{"compound": "In3Al3P4As2", "space_group": "No. 8", "system": "ε_biax = +1.6% in the (010) plane", "method": "DFT-PBEsol", "effective mass of electrons [m_0]": 0.10}
{"compound": "rutile NbO2", "space_group": "P42/mnm", "experiment": "NbO2 (I41/a): volume = 11.71 Å³/atom (diffraction)", "method": "DFT-PBE", "volume [Å3/atom]": 12}
{"compound": "beta-Si3N4", "space_group": "P63/m", "system": "started as P63", "experiment": "density = 3.187 g/cm³ (β, theoretical density from lattice), a = 7.604 Å (β, X-ray diffraction)", "method": "DFT-PBE", "mass density [g/cm³]": 3.133, "mean distance to the closest neighbouring atom [Å]": 1.744, "lattice parameter along the a axis [Å]": 7.662, "cell parameter along the c axis [Å]": 2.925, "minimum pair distance r_min around Si sites [Å]": 1.742}
{"compound": "WTi3Si2Ge2", "space_group": "No. 6", "system": "under biaxial strain of -3.6% in the (001) plane, other dimensions fixed", "method": "DFT-r2SCAN", "remark": "doubtful: the average over energy may be far from the value at the Fermi level itself, and can even change the other way", "electronic density of states near the Fermi level (within about 0.2 eV) [states/eV per atom]": 0.408}
{"compound": "HfSnS4", "space_group": "No. 164", "system": "uniaxial strain ε = +1.6% along [11-20]", "method": "rev-vdW-DF2", "volume [Å3/atom]": 23}
{"compound": "zirconium nitride chloride (ZrNCl)", "system": "sheet", "method": "SevenNet-0 (machine-learned potential)", "lowest ω_opt(Γ) (< 0 if imaginary) [1/cm]": 99.85}
{"compound": "SnSi2O6", "space_group": "No. 21", "method": "DFT-PBEsol", "volume [Å3/atom]": 16}
{"compound": "Ge7Si", "space_group": "No. 38", "method": "DFT-PBE", "volume [Å3/atom]": 24}